First-principles data

Within MACE-MPA-0 (machine-learned potential), GeAs (germanium monoarsenide) (P4/mmm) is found to have a volume of 20.0 Å³ per atom. NiAgCu2 (P2_1/m) was studied in EAM (force field), where its volume equals 13.4 Å³ per atom. Within SevenNet-l3i5+D3(BJ) (machine-learned potential), PbSrHf2O6 (P4/mmm) is found to have a volume of 14.1 Å³ per atom. Within PBEsol, PdAuSn8 (C222) is found to have a volume of 24.2 Å³ per atom. CdNiTiTe4 (R3m) was studied in rev-vdW-DF2, where its volume equals 24.7 Å³ per atom. Within SevenNet-l3i5 (machine-learned potential), Mg3Au (P6_3/mmc) is found to have a volume of 20.5 Å³ per atom. When Mg3Au (P63/mmc) is measured, the volume is 19.72 Å³/atom (diffraction). HgSe (mercury(II) selenide) (P3_221) was studied in PBE, where its volume equals 29.0 Å³ per atom. Experiment gives HgSe (F-43m) a volume of 28.07 Å³/atom (diffraction). Within PBE+D3(BJ), BiSb3Te6 (Cm) is found to have a volume of 32.0 Å³ per atom. Within PBE+D3(BJ), beta-InSe (P63/mmc) is found to have a volume of 29.2 Å³ per atom. Within SevenNet-0 (machine-learned potential), MnP (manganese monophosphide) (Pnma) is found to have a volume of 11.8 Å³ per atom. As measured, it has a volume of 12.34 Å³/atom (diffraction). Within PBE, Lu4AlGa3O12 (R3) is found to have a volume of 11.7 Å³ per atom. CdCl2 (cadmium dichloride) (R-3m) was studied in PBE+D3(BJ), where its volume equals 25.2 Å³ per atom. In the lab, it shows a volume of 24.94 Å³/atom (diffraction). ordered Sc0.5In0.5N (C2/m) was studied in r2SCAN, where its volume equals 12.0 Å³ per atom. Within PBE, BaSrAlGa7 (Cm) is found to have a volume of 22.6 Å³ per atom. NiIn4 (Ccce) was studied in MACE-MPA-0 (machine-learned potential), where its volume equals 23.1 Å³ per atom. AsP (P2_1) was studied in PBE+D3(BJ), where its volume equals 19.7 Å³ per atom. Na4ZnCdS4 (I222) was studied in PBEsol, where its volume equals 22.1 Å³ per atom. In2GaAl2P5 (R3m) was studied in PET-MAD-S 1.6 (machine-learned potential), where its volume equals 22.5 Å³ per atom. Within PBE, SnGeO4 (Cmmm) is found to have a volume of 11.4 Å³ per atom. PdAu (R-3m) was studied in PBE, where its volume equals 16.6 Å³ per atom. Within PBEsol, TaFeP (Pnma) is found to have a volume of 12.4 Å³ per atom. Ga3AlP3As (Cm) was studied in PBE, where its volume equals 21.5 Å³ per atom. BiSb5Te9 (Cm) was studied in PET-OMAD-S+D3(BJ) (machine-learned potential), where its volume equals 29.9 Å³ per atom. sinoite (disilicon dinitride oxide) was studied in PBEsol, where its volume equals 12.0 Å³ per atom. When it is measured, the volume is 11.81 Å³/atom (diffraction). Within PET-OMat-S (machine-learned potential), ordered ZrAs1.25P0.75 (Pm) is found to have a volume of 18.4 Å³ per atom. Na3AsS2Se2 (P2_1) was studied in vdW-DF2, where its volume equals 25.9 Å³ per atom. cubic strontium titanium trioxide was studied in SevenNet-0+D3(BJ) (machine-learned potential), where its volume equals 12.0 Å³ per atom. As measured, SrTiO3 (Pm-3m) has a volume of 11.91 Å³/atom (diffraction). RuCuAl4 (R-3m) was studied in LDA, where its volume equals 15.9 Å³ per atom. Within PBE, Pb4SnSe3Te2 (R3m) is found to have a volume of 31.7 Å³ per atom. TiMoP2 (Imm2) was studied in SevenNet-l3i5 (machine-learned potential), where its volume equals 14.9 Å³ per atom. Ta2TiC3 (Immm) was studied in PBEsol, where its volume equals 10.6 Å³ per atom. Within PBEsol, double perovskite Cs2AgInF6 (Fm-3m) is found to have a volume of 18.3 Å³ per atom.